DFT results

Mg2Si (dimagnesium silicide) in Fm-3m (geometry optimized with r2SCAN) was studied in G₀W₀@r2SCAN, where its computed band gap equals 0.78 eV. When Mg2Si (Fm-3m) is measured, the band gap is 0.77 eV (antifluorite, 0 K, indirect). Within MS2, SiI4 (tetraiodosilane) in Pa-3 is found to have a computed E_g (direct) of 3.49 eV. Within HSE06+D3, B2 zirconium cobalt is found to have a local spin moment on Zr of 0.34 Bohr magnetons and a local spin moment on Co of 1.75 Bohr magnetons. Within HSE06+D3, cubic perovskite BZO (remark: the highest of several) is found to have a wavenumber of the LO mode at the zone centre of 724 cm-1. Within r2SCAN0, half-Heusler NiSbY is found to have a computed band gap of 1.11 eV. anglesite (PbSO4) in Pnma was studied in r2SCAN (remark: of the electrons alone, at long wavelengths), where its refractive index n equals 1.87. Measurements on it find a refractive index of 1.85 (orthorhombic, at 589 nm). Within LDA, Reuss's bound, as under hydrostatic pressure, cerium rhodium arsenide (CeRhAs) in Pnma is found to have an incompressibility of 81 GPa. In experiments on it, the bulk modulus is 70 GPa (250 K, synchrotron powder XRD in a diamond anvil cell to 2.5 GPa). Within PBEsol, normal spinel magnesium aluminum oxide is found to have an incompressibility of 190 GPa. In experiments on it, the bulk modulus is 194 GPa (spinel, high-pressure structure study).